First-principles data

According to LDA, the (11$\bar{2}$0) face of Cd$_2$Hg$_2$SSe$_3$ in P3m1, trigonal (8.6 Å thick layer) has a calculated VBM–CBM gap of 1.28 eV.
According to SOGGA, a (110)-oriented film of Rb$_2$MnCu$_2$Te$_4$ (thickness ≈ 8 Å, indices referred to the ordered cell, S substituted for the outermost Te) has a calculated VBM–CBM gap of 0.00 eV.
At the vdW-DF-cx level, the (010) face of Ag$_4$SiSe$_4$ in Cm, monoclinic (17.6 Å thick layer) (remark: doubtful: the gap is so narrow that the bands may be crossed or inverted) shows a calculated VBM–CBM gap of 0.09 eV.
According to DD-r2SCANH, Li$_2$MgZrSe$_2$S$_2$ in P2/m, monoclinic has a calculated VBM–CBM gap of 1.51 eV.
According to PBEsol, Ti$_2$FePtSb$_2$ in I$\bar{4}$2d, tetragonal has a calculated VBM–CBM gap of 0.83 eV.
According to r²SCAN, the (11$\bar{2}$0) face of Na$_2$TiTeO$_6$ in R$\bar{3}$, rhombohedral (8.1 Å thick layer) has a calculated VBM–CBM gap of 2.31 eV.
According to HSE06, a (110) film of Ir5CoAl4 (about 8 Å thick, with Rh for the outermost Co) has a calculated VBM–CBM gap of 0.00 eV.
According to HISS, the (100) face of Sc$_2$Al$_3$Ge$_2$ in C2/m, monoclinic (4.8 Å thick layer) has a calculated VBM–CBM gap of 0.00 eV.
At the PBEsol level, the (001) face of V$_4$Pd$_5$ in I4/mmm, tetragonal (3.7 Å thick layer) shows a calculated VBM–CBM gap of 0.00 eV.
According to BEEF-vdW, Ni$_2$Co$_5$CuAl$_8$ in Amm2, orthorhombic has a calculated VBM–CBM gap of 0.00 eV.
According to HSE06, SnO$_2$ in Pnma, orthorhombic has a calculated VBM–CBM gap of 3.27 eV. In the lab, SnO2 (P42/mnm) shows a band gap of 3.7 eV (n-type).
According to HSE06, the (001) face of SnS in P4/nmm, tetragonal (17.2 Å thick layer) has a calculated VBM–CBM gap of 1.22 eV. When bulk SnS (orthorhombic, Pnma) is measured, the band gap is 1.08 eV (single crystal, 300 K, indirect, optical absorption).
According to HSE06, the (10$\bar{1}$0) face of α-UO$_3$ in P$\bar{3}$m1, trigonal (19.5 Å thick layer) has a calculated VBM–CBM gap of 3.03 eV. In the lab, UO3 (P-3m1) shows a band gap of 2.26 eV (film, UV-vis spectroscopy).
According to HSE06+D3, In$_3$AlSe$_3$S in P1, triclinic has a calculated VBM–CBM gap of 1.76 eV.
According to HSEsol, a (110)-oriented film of Ca$_5$PdAu$_4$ (~8 Å thick, outermost Au replaced by Ag) has a calculated VBM–CBM gap of 0.00 eV.
At the HSE06 level, the (110) face of Sc$_3$Ir$_2$Cu in P4/mmm, tetragonal (4.4 Å thick layer) shows a calculated VBM–CBM gap of 0.00 eV.